With r2SCAN, we obtain for Ta2MoCN2 (Pm) a length of lattice vector a of 5.176 Å, a unit-cell parameter b of 2.889 Å, a unit-cell edge length c of 5.233 Å, a density ρ of 12.13 g/cm³, a ⟨dNN⟩ of 2.072 Å and a Mo–neighbour distance averaged over the 6 closest atoms of 2.159 Å. With LDA, we obtain for trigonal tellurium (P3221) a length of lattice vector a of 4.285 Å, a unit-cell edge length c of 5.935 Å, a density ρ of 6.736 g/cm³, a ⟨dNN⟩ of 2.910 Å and a min. internuclear distance of 2.910 Å. When it is measured, a = 4.45, c = 5.93 Å (α) and the density is 6.24 g/cm³ (hexagonal-rhombohedral, metallic). With PBEsol, we obtain for F substituting for C in a sheet of C (1 in 32) a length of lattice vector a of 2.420 Å, a height difference Δz between the highest and lowest atoms of 2.005 Å, a mean dopant–neighbour distance over the 3 closest atoms of 2.019 Å and an areal strain based on area per atom of -2.255 %. With PBE, we obtain for RuNiAl2 (P4/mmm) a length of lattice vector a of 3.002 Å and a unit-cell edge length c of 5.725 Å. Calculations on the Se_S defect in IrSbS (Pmn21) (sublattice concentration 1/8) with LDA yield a length of lattice vector a of 3.847 Å, a unit-cell parameter b of 4.912 Å, a unit-cell edge length c of 6.028 Å, a mean dopant–neighbour distance over the 4 closest atoms of 2.526 Å and a ΔV_atom/V_atom of 1.049 %. With rev-vdW-DF2, we obtain for GeBi2Te4 (R-3m) a length of lattice vector a of 4.360 Å, a unit-cell edge length c of 41.50 Å, a density ρ of 7.300 g/cm³, a ⟨dNN⟩ of 3.049 Å and an average layer spacing d_avg of 13.83 Å. When GeBi2Te4 (R-3m) is measured, a = 4.318, c = 41.217 Å (300 K, powder XRD) and the density is 7.54 g/cm³ (hexagonal). Calculations on the O_N defect in wurtzite indium nitride (x_O = 25%) with r2SCAN yield a length of lattice vector a of 3.578 Å, a unit-cell edge length c of 5.784 Å, a mean dopant–neighbour distance over the 4 closest atoms of 2.219 Å and a ΔV_atom/V_atom of 2.494 %. With PBE, we obtain for Bi substituting for Si (site 3 of 3) in 6H-SiC (P63mc) (1 in 24) a length of lattice vector a of 3.124 Å, a unit-cell edge length c of 15.31 Å, a mean dopant–neighbour distance over the 4 closest atoms of 2.159 Å and a ΔV_atom/V_atom of 2.736 %. With PBEsol, we obtain for Sn2Si3Ge5 (Cm) a length of lattice vector a of 7.082 Å, a unit-cell parameter b of 4.092 Å and a unit-cell edge length c of 16.84 Å. With r2SCAN, we obtain for Sb substituting for Si (site 5 of 5) in Si4C (I-4m2) (2.5% Sb) a length of lattice vector a of 3.537 Å, a unit-cell edge length c of 25.48 Å, a mean dopant–neighbour distance over the 4 closest atoms of 2.471 Å and a ΔV_atom/V_atom of 1.216 %. With PBEsol, we obtain for the N_O defect in N-phase sodium niobate (x_N = 16.7%) a length of lattice vector a of 5.543 Å, a unit-cell edge length c of 13.68 Å, a mean dopant–neighbour distance over the 2 closest atoms of 2.021 Å and a ΔV_atom/V_atom of 1.958 %. With r2SCAN, we obtain for In5P2AsSb2 (R3m) a length of lattice vector a of 4.388 Å, a unit-cell edge length c of 53.91 Å, a density ρ of 5.289 g/cm³, a ⟨dNN⟩ of 2.636 Å and a min. internuclear distance of 2.555 Å.